| crystal | space group | method | volume [Å³ per atom] | observed |
|---|---|---|---|---|
| KMgCl<sub>3</sub> | Pm-3m, #221 | r2SCAN+rVV10 | 24.1 | - |
| YZrBi | P4/nmm | DFT-PBE | 26.8 | - |
| Zr<sub>3</sub>Pb<sub>2</sub>C<sub>2</sub> | R-3m, #166 | r2SCAN+rVV10 | 18.4 | - |
| CeIr3 | Pm-3m | DFT-PBE | 17.0 | CeIr3 (R-3m): volume = 17.65 Å³/atom (diffraction) |
| cubic Laves phase LaRh<sub>2</sub> | - | DFT-PBE | 19.0 | volume = 18.63 Å³/atom (diffraction) |
| TbLuCl<sub>6</sub> | R-3, #148 | r2SCAN+rVV10 | 26.8 | - |
| RbGaTe2 | I4/mcm | DFT-r2SCAN | 34.8 | - |
| Li<sub>2</sub>GeTeO<sub>6</sub> | R3, #146 | DFT-r2SCAN | 10.4 | - |
| K<sub>4</sub>FeCrO<sub>8</sub> | P2<sub>1</sub>/m, #11 | DFT-r2SCAN | 16.4 | - |
| ThTeClF | P2<sub>1</sub>/m, #11 | r2SCAN+D4 | 24.6 | - |
| Am<sub>2</sub>O<sub>2</sub>(CN<sub>2</sub>) | P-3m1, #164 | DFT-r2SCAN | 15.2 | - |
| NaBiO2 | C2/c | r2SCAN+rVV10 | 15.1 | volume = 15.60 Å³/atom (diffraction) |
| Li<sub>2</sub>PbZnO<sub>4</sub> | Pc, #7 | r2SCAN+rVV10 | 12.1 | - |
| h-BN | P6<sub>3</sub>/mmc, #194 | HSE06+D3 | 8.8 | volume = 9.04 Å³/atom (diffraction) |
| IrSi2 | P4/mmm | DFT-r2SCAN | 15.0 | - |
| Mo<sub>2</sub>SbS<sub>2</sub> | P2<sub>1</sub>/m, #11 | DFT-PBEsol | 18.5 | volume = 18.68 Å³/atom (diffraction) |
| Cs<sub>2</sub>CdO<sub>2</sub> | I4/mmm, #139 | r2SCAN+rVV10 | 27.4 | - |
| rock-salt ZnO | Fm-3m | DFT-r2SCAN | 9.7 | ZnO (P63mc): volume = 11.80 Å³/atom (diffraction) |
| LaRh2Ge2 | I4/mmm | DFT-r2SCAN | 18.7 | - |
| TmCuO2 | P63/mmc | DFT-r2SCAN | 14.5 | - |
| MoNi<sub>2</sub>P<sub>3</sub> | P-3m1, #164 | DFT-r2SCAN | 13.0 | - |
| NaMgSbO4 | P-1 | DFT-r2SCAN | 13.1 | - |
| KVTeO<sub>5</sub> | P2<sub>1</sub>/c, #14 | DFT-r2SCAN | 18.2 | volume = 15.41 Å³/atom (293 K, diffraction) |
| NpSi3 | Pm-3m | DFT-r2SCAN | 16.2 | - |